r²SCAN+rVV10 run on Bi4B6O15 (C2/c) finished: total magnetic moment per atom = 0.00 μB per atom
r2SCAN run on NdNiGa4 (Cmcm) finished: formation energy from the elements = -0.57 eV/atom
r2SCAN run on Ag2CdSiSe2S2 (C2), (100) surface finished: surface energy per unit area = 0.28 J/m^2
r2SCAN run on InGeTe3 (R-3) finished: ion-clamped dielectric constant (r²SCAN) = 10.72
a Pourbaix diagram (r²SCAN, with tabulated energies of ions and oxides) run on Zr5Si4 (P41212), pH: 0 finished: Pourbaix decomposition energy at pH 0 and 0.3 V = 5.39 eV/atom, fraction of atoms, not counting oxygen and hydrogen, that pass into solution or the gas phase at pH 0 and a potential of 0.3 V = 0.00 %, volume ratio of oxygen-containing solid products to the parent phase at pH 0 and 0.3 V = 1.8
r2SCAN run on Ti5O (C2/c), (310) surface finished: vacuum work function = 3.34 eV
r2SCAN run on CaCuAs (P6_3/mmc) finished: B0 = 71 GPa
r²SCAN0 run on Hf7TaO16 (P1) finished: formation energy from the elements = -3.74 eV/atom